First-principles data

| compound | symmetry | experiment | functional | result |
|---|---|---|---|---|
| triclinic ferric vanadate | P-1, #2 | formation enthalpy -277.72 kcal/mol (298 K) | DFT-HSE06 | enthalpy of formation -2.14 eV atom⁻¹ |
| Th2Ir3Si5 | Ibam, #72 | - | DFT-r2SCAN | mean atomic volume 17.3 Å^3/atom |
| yttrium orthophosphate | I4_1/a, #88 | YPO4 (I41/amd): optical gap 8.55 eV (powder, 7 K, exciton peak in VUV luminescence excitation spectrum) | DFT-r2SCAN | theoretical band gap 6.07 eV |
| AgZrF6 | P-1, #2 | - | DFT-HSE06 | theoretical minimum vertical gap between the valence and conduction bands 2.96 eV |
| Sr2LaTaO6 | P21/c | - | DFT-r2SCAN | bulk modulus K 134 GPa |
| Y2Fe15Al2 | R-3m, #166 | - | DFT-r2SCAN | theoretical band gap 0.00 eV |
| BaCoN | P6_3/mmc, #194 | - | r2SCAN+rVV10 | modulus of elasticity in shear 25 GPa; Young's modulus E 67 GPa |
| Mn2VCl6 | P-31m, #162 | - | r2SCAN+U+rVV10 | largest atomic magnetic moment 4.48 μ_B; magnetisation μ_0M 0.42 T; FM stabilisation energy against the most favourable competing order -14.6 meV per magnetic atom |
| FeMoO(PO4) | P4122 | - | r2SCAN+U | net spin moment 0.00 Bohr magnetons per atom |
| Cs5(N3)Se2 | I4/mcm, #140 | - | DD-RSH-CAM with spin-orbit coupling | theoretical bandgap difference (lowest direct − fundamental, DD-RSH-CAM) 0.00 eV |
| MnCrF6 | P-1 | - | r2SCAN+U+rVV10 | net spin moment 0.00 Bohr magnetons per atom |
| LiFeCoGe | F-43m, #216 | - | DFT-r2SCAN | largest atomic magnetic moment 2.99 μ_B; magnetisation μ_0M 1.00 T; absolute DOS spin polarization at E_F 100 %; FM stabilisation energy against the most favourable competing order 130.3 meV per magnetic atom |